DFT results

PBEsol run on hexagonal Ge3Si3N8 (P-6, #174) finished: cell volume per atom = 11.4 A^3/atom
LDA run on rhombohedral Si5C4Ge (R3m, #160) finished: cell volume per atom = 11.8 A^3/atom
r2SCAN run on dyscrasite (Ag3Sb) (Pmm2, #25), (100) biaxial strain, ε = -2% finished: cell volume per atom = 19.5 A^3/atom [measured: unstrained Ag3Sb (Pmm2): volume = 18.93 Å³/atom (diffraction)]
LAK run on orthorhombic SnGeO4 (Cmmm, #65) finished: cell volume per atom = 10.9 A^3/atom
r2SCAN run on Ta2Nb2AsP3 (C2), -1% uniaxial strain along [100] finished: cell volume per atom = 16.2 A^3/atom
LDA run on trigonal SnGe2Se3 (P3m1, #156) finished: cell volume per atom = 22.8 A^3/atom
PBE run on rhombohedral GaAl3AsSb3 (R3m, #160) finished: cell volume per atom = 28.5 A^3/atom
PBEsol run on LiNO2 (Imm2) finished: cell volume per atom = 10.1 A^3/atom
PBE run on cubic intermetallic LiIrAl2 (Fm-3m, #225) finished: cell volume per atom = 13.9 A^3/atom [measured: volume = 13.54 Å³/atom (diffraction)]
PBE run on rhombohedral aluminum indium oxide AlInO3 (R-3c, #167), (0001) biaxial strain, ε = +2% finished: cell volume per atom = 10.6 A^3/atom
GFN1-xTB (tight binding) run on B3P2As (I-4m2) finished: cell volume per atom = 12.3 A^3/atom
PET-OMat-S (machine-learned potential) run on CdZnS2 (P3m1) finished: cell volume per atom = 23.1 A^3/atom
r2SCAN run on trigonal indium oxide In2O3 (P-3m1, #164) finished: cell volume per atom = 12.3 A^3/atom [measured: In2O3 (R-3c): volume = 12.61 Å³/atom (diffraction)]
PET-MAD-S 1.6 (machine-learned potential) run on rhombohedral B7N4P3 (R3m, #160), (0001) biaxial strain, ε = +1.5% finished: cell volume per atom = 8.5 A^3/atom
r2SCAN run on rhombohedral magnesium cadmium telluride Mg2Cd3Te5 (R3m, #160), ε_[0001] = +1%, uniaxial finished: cell volume per atom = 34.8 A^3/atom
rVV10 run on 2H-Ag, (11-20) biaxial strain, ε = +1.5% finished: cell volume per atom = 18.5 A^3/atom [measured: unstrained Ag (P63/mmc): volume = 17.81 Å³/atom (diffraction)]